First-principles data

compound	space group	case	method	remark	result	measured
rhombohedral PbCdSTe	R3m	ε_biax = +3% in the (0001) plane	HSE06	-	average volume per atom 27.9 Å3/atom	-
rhombohedral Ti3V3MoCo	R-3	-	MACE-MPA-0 (machine-learned potential)	-	elastic constant C44 30.41 GPa; VRH Poisson's ratio 0.395; longitudinal wave velocity of the polycrystalline aggregate 4.970 km/s; aggregate shear-wave velocity VS 2.075 km/s; Debye temperature from elastic wave velocities 288.5 K	-
rhombohedral Sc8ZrN6	R-3	at p = 4.5 GPa	r2SCAN	-	mean density of states in a window of roughly ±0.4 eV centred on EF 0.349 states/eV per atom	-
orthorhombic CdSnSSe	Pmm2	-	r²SCAN+rVV10	-	maximum first-shell S–neighbour separation r_max 2.842 Å	-
Sc3Sb2Te	P63/mmc	+2% uniaxial strain along [1-100]	r²SCAN-L	-	mean density of states in a window of roughly ±0.4 eV centred on EF 0.464 states/eV per atom	-
Bi2Te3	P-3m1	+2% biaxial strain in the (0001) plane	PBE0	-	calculated direct gap Eg,dir 1.513 eV	unstrained Bi2Te3 (R-3m): smallest direct gap = 0.18 eV
TaMoNiAl	F-43m	-	HSE06	doubtful: it includes the strain energy of another functional's geometry	ΔEf -0.19 eV per atom	-
NbMoWReSe8	Pmm2	-0.75% biaxial strain in the (010) plane	r²SCAN+D3(BJ)	-	length of lattice vector a 3.337 Å; lattice parameter b 12.69 Å; cell length c 5.740 Å; density 8.135 g/cc; nearest-neighbor distance averaged over all atoms 2.520 Å; smallest first-neighbour distance of selenium 2.495 Å	-
Pd2AgSb	P4/mmm	-	optPBE-vdW	without LO-TO splitting	ω_max(Γ) 164 cm⁻¹	-
trigonal VTeSe	P-3m1	with the lattice vectors of SnTeSe	rev-vdW-DF2	-	total magnetic moment per atom 0.44 μ_B/atom	-
tetragonal VGeO4	I-4	-	PBEsol	-	mean density of states in a window of roughly ±0.2 eV centred on EF 0.441 states/eV per atom; spin polarization near EF 99.97 %; G_Hill 10.57 GPa; Young's modulus E in the Hill approximation 26.21 GPa; elastic constant C11 36.24 GPa; elastic constant C12 -5.50 GPa	-
rhombohedral BaSiO3	R-3m	ε_biax = +0.75% in the (0001) plane	TM	-	hole eff. mass (directional harmonic avg.) 1.833 m0	-
AgCd2GaS4	Pmn21	-3.6% uniaxial strain along [001]	HSE06	-	calculated band-gap energy 2.35 eV	unstrained AgCd2GaS4 (Pmn21): band gap = 2.28 eV (single crystal, 297 K, optical absorption edge)
monoclinic NiRuGe2	P2_1/m	-	PBEsol	-	lowest zone-center optical phonon frequency (negative if imaginary) 102.5 cm⁻¹	-
monoclinic HfZr2VN4	Cm	-	r2SCAN	-	total magnetic moment per atom 0.00 μ_B/atom	-
cubic BaSnHf2O6	Fm-3m	-	SevenNet-l3i5 (machine-learned potential)	without LO-TO splitting	ω_max(Γ) 793 cm⁻¹	-
orthorhombic Si2CN4	Aea2	-	GFN1-xTB (tight binding)	-	CBM effective mass 1.60 m0	-
monoclinic ordered ScSbSe1.5Te1.5	Pm	-	HSE06	doubtful: the cells may differ in a second way, such as a distortion that only some of them made, so their differences needn't come from the stated change	calculated direct gap Eg,dir 0.877 eV	-
rhombohedral InGa2B2Bi5	R3m	-	MACE-MPA-0 (machine-learned potential)	-	average volume per atom 28.2 Å3/atom	-
orthorhombic Cr2C	Fddd	ε_biax = -3% in the (001) plane	r2SCAN	doubtful	ΔE vs. the undeformed cell 34.73 meV/atom	-
tetragonal NiCo2Ir2ZnGa2	P4mm	-	optB88-vdW	-	total magnetic moment per atom 0.30 μ_B/atom	-
tetragonal GeMg4O5	I4/mmm	at p = 20 GPa	r2SCAN	-	length of lattice vector a 2.963 Å; cell length c 20.95 Å; density 4.511 g/cc; nearest-neighbor distance averaged over all atoms 2.022 Å; smallest first-neighbour distance of magnesium 1.990 Å; maximum first-shell Mg–neighbour separation r_max 2.196 Å	-
orthorhombic LaTaN2O	Fmmm	uniaxially strained by -1.5% along [100]	HSE03	-	calculated band-gap energy 1.45 eV	unstrained LaTaN2O (perovskite): optical gap = 2.0 eV (powder, from absorption onset wavelength, diffuse reflectance)
tetragonal Sb2CrO2S3	I4/mmm	spin-paired calculation	HISS	-	calculated band-gap energy 0.00 eV	-